Calculations on MnNbBi₂ (P3̄m1, #164) with PBE yield a theoretical VBM–CBM gap of 0.00 eV.

Calculations on Ti₂TaNi₂PdGe₃ (Amm2, #38) (-1.5% biaxial strain in the (001) plane) with PBE (remark: doubtful: the average over energy may be far from the value at the Fermi level itself, and can even change the other way) yield a D(E) averaged from about 0.2 eV below to about 0.2 eV above E_F of 0.524 states/eV per atom.

With HSE06@PBE, we obtain for ordered Ga₀.₇₅Al₀.₂₅N (P3m1, #156) (at 20 GPa) a theoretical VBM–CBM gap of 4.38 eV. Experiment gives Ga0.75Al0.25N (alloy, P63mc) a band gap of 3.95 eV (film, 106 nm, 300 K, spectroscopic ellipsometry).

With PET-OMAD-S (machine-learned potential), we obtain for SnSi₂O₆ (C2, #5) (+1.5% biaxial strain in the (001) plane) an E_strained − E_unstrained of 1.033 meV per atom and a mean in-plane stress σ_∥ (positive = tensile) of 0.767 GPa.

With r2SCAN, we obtain for Ba₂F₃Cl (R3m, #160) a mean high-frequency relative permittivity of 2.389, a directionally averaged long-wavelength refractive index of 1.546 and an extraordinary minus ordinary refractive index of -0.006.

With MACE-MPA-0 (machine-learned potential), we obtain for MnFe₂Co₄Ni₅ (Pmm2, #25) (-0.8% biaxial strain in the (001) plane) a volume of 11.2 Å³ per atom.

Calculations on CdMgGa4O8 (F-43m) with MACE-MPA-0 (machine-learned potential) (remark: without LO-TO splitting) yield a highest phonon wavenumber at q = 0 (without LO–TO splitting) of 701 cm⁻¹.

With PBE, we obtain for ordered PtS₁.₄Se₀.₆ (P3m1, #156) (P3m1 order with 30% unlike pairs) a D(E) averaged from about 0.4 eV below to about 0.4 eV above E_F of 0.161 states/eV per atom.

Calculations on Ba₃SnTi₂O₉ (P4/mmm, #123) (at 4 GPa) with PBE yield an a of 4.045 Å, a c-axis length of 12.09 Å, a density of 6.469 g/cm^3, an average nearest-neighbor distance ⟨d_NN⟩ of 2.162 Å, a minimum first-shell coordination distance d_min of Ba of 2.823 Å and a maximum first-shell Ba–neighbour separation r_max of 2.916 Å.

With r2SCAN, we obtain for RuCo (Cmmm, #65) (remark: doubtful: it relaxed to a cell whose proportions differ from the given one's by over 8%) a net magnetization of 1.79 μB/atom.

With r2SCAN, we obtain for HfMo₂N₃ (C2/m, #12) (+2.4% biaxial strain in the (010) plane) a D(E) averaged from about 0.4 eV below to about 0.4 eV above E_F of 0.358 states/eV per atom.

With PBEsol, we obtain for ordered ZnS₀.₅Se₀.₅ (P4̄m2, #115) (+3% biaxial strain in the (100) plane) an E_strained − E_unstrained of 14.59 meV per atom and a mean in-plane stress σ_∥ (positive = tensile) of 3.800 GPa.

Calculations on InBP2 (P-4m2) with MS2 yield an E_form of 0.02 eV atom⁻¹.

With LAK, we obtain for CuAl3 (P4/mmm) (remark: doubtful) a mean carrier speed at the Fermi energy of 10.46 10⁵ m/s.

Calculations on InGaAl₂O₆ (R3, #146) (-2.4% biaxial strain in the (0001) plane) with PBEsol yield a conduction-band effective mass of 0.33 m₀.

Calculations on TiSi (Cmmm, #65) (-1.6% biaxial strain in the (010) plane) with PBE yield a volume of 14.5 Å³ per atom.

Calculations on VReS₄ (P6̄m2, #187) (+3% biaxial strain in the (0001) plane) with PBE+D3(BJ) yield a volume of 17.1 Å³ per atom.

Calculations on CsY₂CuS₄ (Cmcm, #63) with PBEsol (remark: doubtful) yield a hole effective mass m_h* harmonically averaged over directions of 0.658 m₀.

Calculations on Rb2N2O3Se2S (Pm) (-0.8% biaxial strain in the (001) plane) with PBEsol yield an E_strained − E_unstrained of 0.371 meV per atom and a mean in-plane stress σ_∥ (positive = tensile) of -0.163 GPa.

Calculations on BiBr₃ (P6₃/m, #176) with PBE+D3(BJ) (remark: doubtful: it relaxed to a cell whose proportions differ from the given one's by over 8%) yield a volume of 32.2 Å³ per atom. Experimentally, BiBr3 (C2/m) has a volume of 36.37 Å³/atom (diffraction).

Calculations on 4H-Si (P6₃/mmc, #194) with PBE0 yield a theoretical E_g^dir of 2.715 eV. As measured, Si (phase not stated) has a smallest direct gap of 3.4 eV (4.2 K, at the Γ point).

With SevenNet-0 (machine-learned potential), we obtain for Sc₂H₃P₃O₉ (P6₃/m, #176) (+3.6% biaxial strain in the (0001) plane) (remark: without LO-TO splitting) a highest phonon wavenumber at q = 0 (without LO–TO splitting) of 2284 cm⁻¹.

With HSE06, we obtain for Ba₂LaIrO₆ (R3̄, #148) (+2.4% biaxial strain in the (0001) plane, other dimensions held) a net magnetization of 0.20 μB/atom.

With PBEsol, we obtain for RuSe₂ (Pnnm, #58) (-0.8% uniaxial strain along [010]) an a of 4.855 Å, a cell parameter along the b axis of 5.890 Å, a c-axis length of 3.753 Å, a density of 8.015 g/cm^3, an average nearest-neighbor distance ⟨d_NN⟩ of 2.429 Å and a minimum first-shell coordination distance d_min of Ru of 2.429 Å. Experimentally, unstrained RuSe2 (pyrite, Pa-3) has a density of 8.25 g/cm³.